DFT results

ThSe₃ in P2₁/m, #11 was studied in r²SCAN+D3(BJ), where its electron effective mass m* equals 0.44 mₑ.

Within r2SCAN, C substituting for N (next to 3 Ge and 1 Sn) in SnGe2N4 in Imma (1 in 16) is found to have a M_tot per cell of 1 μB and a largest local magnetic moment (spin contribution) of 0.294 μB.

Within PBEsol, InRuZrMg (110) in P4mm, #99 (11.6 Å thick film) is found to have a specific surface energy of 1.5 J m⁻².

Within PW91, Ni₂CoFe (110) in Pmmm, #47 (4.0 Å thick film) (remark: doubtful: it includes the strain energy of another functional's geometry) is found to have a specific surface energy of 2.3 J m⁻².

Within rev-vdW-DF2, tetragonal WSi₂ (001) (15.6 Å thick film) is found to have a specific surface energy of 2.7 J m⁻².

A 2D sheet of 3R-MoS₂ (4 ML) was studied in LDA, where its hole effective mass (harmonic mean over directions) equals 0.695 mₑ.

Within PBEsol, PdPtSi₂ (010) in Pmn2₁, #31 (5.5 Å thick film) (remark: doubtful) is found to have a mean density of states in a window of roughly ±0.2 eV centred on EF of 0.610 states/eV per atom.

ordered Sn₀.₅Ge₀.₂₅Si₀.₂₅ (112̄0) in R3m, #160 (film thickness: 6.4 Å, termination: H) was studied in PBE, where its theoretical lowest direct band-gap energy E_dir equals 1.407 eV.

Within PW91, zinc-blende GaSb (110) (4.4 Å thick film) is found to have an ionization potential (IP) of 4.7 eV. As measured, it has an ionisation energy of 4.91 eV ((110) face).

CuPt-ordered GaP₀.₅As₀.₅ in R3m, #160 was studied in PBE, where its theoretical lowest direct band-gap energy E_dir equals 0.718 eV. Measurements on GaP0.5As0.5 (alloy, F-43m) find a smallest direct gap of 2.04 eV (polycrystal, 1e+17 carriers per cm³, 300 K, electroreflectance).

Within PBEsol, GaIn₄P₃As₂ (112̄0) in R3m, #160 (6.2 Å thick film) is found to have a mean distance to the closest neighbouring atom of 2.508 angstrom, a z_max − z_min of the slab's atomic positions of 4.885 angstrom and a shortest interatomic distance of 2.354 angstrom.

B2 TiOs in Pm-3m was studied in PBEsol, where its a-axis lattice constant equals 3.061 angstrom. In the lab, TiOs (Pm-3m) shows a = 3.07 Å (CsCl type).

WNbS₃Se in Pmm2, #25 was studied in GFN1-xTB (tight binding), where its mean density of states in a window of roughly ±0.4 eV centred on EF equals 0.574 states/eV per atom.

η-Sn₄Au (001) in Ccce, #68 (6.5 Å thick film) was studied in PBEsol, where its mean density of states in a window of roughly ±0.2 eV centred on EF equals 0.544 states/eV per atom.

Cd substituting for Al (next to 8 Al, 2 Ti and 2 W) in TiWAl6 in C2/m (1 in 18) was studied in r2SCAN, where its a-axis lattice constant equals 9.246 angstrom, its unit cell dimension b equals 3.803 angstrom, its c-axis lattice parameter equals 7.679 angstrom, its mean dopant-site bond length (CN = 12) equals 2.832 angstrom and its change in average atomic volume equals 1.764 %.

Within rVV10, a neutral C vacancy (site 6 of 6) in TaSiC2 in P3m1 (36-atom cell) is found to have a mean density of states in a window of roughly ±0.4 eV centred on EF of 0.342 states/eV per atom.

A P-for-S substitution (site 5 of 6) in ordered Sb₂S₁.₅Se₁.₅ in Pm, #6 (site fraction 1/12) was studied in PBE+D3(BJ), where its a-axis lattice constant equals 11.01 angstrom, its unit cell dimension b equals 3.909 angstrom, its c-axis lattice parameter equals 11.57 angstrom, its mean dopant-site bond length (CN = 3) equals 2.616 angstrom and its change in average atomic volume equals -0.679 %.

The (100) surface of TiNbO4 in Cmmm (13.2 Å film) was studied in vdW-DF, where its work function φ equals 4.9 eV.

Within PBE, Ti₅C₂N₃ in C2/m, #12 is found to have an a-axis lattice constant of 10.05 angstrom, a unit cell dimension b of 3.026 angstrom, a c-axis lattice parameter of 7.415 angstrom, a D_calc of 5.172 g/cm^3, a mean distance to the closest neighbouring atom of 2.131 angstrom and a lattice angle β of the conventional cell of 119.6 °.

The (010) surface of TaNbP2 in Pmm2 (14.9 Å film) was studied in PBEsol, where its work function φ equals 4.7 eV.

The (11-20) surface of Cd2Zn3S3Te2 in R3m (6.3 Å film) was studied in PBE, where its ionization potential (IP) equals 5.5 eV.

The (010) surface of M-YTaO4 in C2/c (11.1 Å film) was studied in PBEsol, where its theoretical lowest direct band-gap energy E_dir equals 3.606 eV. When bulk YTaO4 (C2/c) is measured, the band gap is 5.0 eV (transmittance).

A neutral Mg vacancy in rutile MgF₂ in P4₂/mnm, #136 (24-atom simulation cell) was studied in PBE (remark: doubtful: the moment doesn't fit the electron count, so bands are partly filled on this k-mesh), where its M_tot per cell equals 1.156 μB and its largest local magnetic moment (spin contribution) equals 0.179 μB.

beta-ZrSi (010) in Cmcm, #63 (14.9 Å thick film) was studied in PBEsol (remark: doubtful: it includes the strain energy of another functional's geometry), where its specific surface energy equals 2.2 J m⁻².

Within LDA, a neutral C vacancy in K2PdC2 in P-3m1 (30-atom cell, from the pure elements) is found to have a formation energy of 3.6 eV.

A neutral O vacancy (next to 2 Mg and 4 Zn) in MgZn3O4 in Pm-3m (32-atom cell, from the pure elements) was studied in PBE, where its formation energy equals 4.5 eV.

ZrSiN2O in Cc was studied in MACE-MPA-0+D3(BJ) (machine-learned potential), where its Debye temperature from elastic constants equals 439.3 K.

Ga₂NP in P3m1, #156 was studied in PBEsol, where its a-axis lattice constant equals 3.514 angstrom and its c-axis lattice parameter equals 17.34 angstrom.

InAl₃AsBi₃ (010) in Cm, #8 (4.4 Å thick film) was studied in PBEsol, where its theoretical VBM–CBM gap equals 1.2 eV.

Within PBEsol, Fe₂YB₂ in I4/mmm, #139 is found to have a mean density of states in a window of roughly ±0.4 eV centred on EF of 0.750 states/eV per atom, a spin polarization around the Fermi energy of -34.12 % and a largest local magnetic moment (spin contribution) of 0.660 μB.

VNbCO (112̄0) in R3m, #160 (4.6 Å thick film) was studied in r2SCAN, where its mean distance to the closest neighbouring atom equals 2.002 angstrom, its z_max − z_min of the slab's atomic positions equals 3.212 angstrom and its shortest interatomic distance equals 1.941 angstrom.

In₂O₃ (110) in C2/m, #12 (9.5 Å thick film) was studied in PBEsol, where its mean distance to the closest neighbouring atom equals 2.039 angstrom, its z_max − z_min of the slab's atomic positions equals 8.883 angstrom and its shortest interatomic distance equals 1.978 angstrom.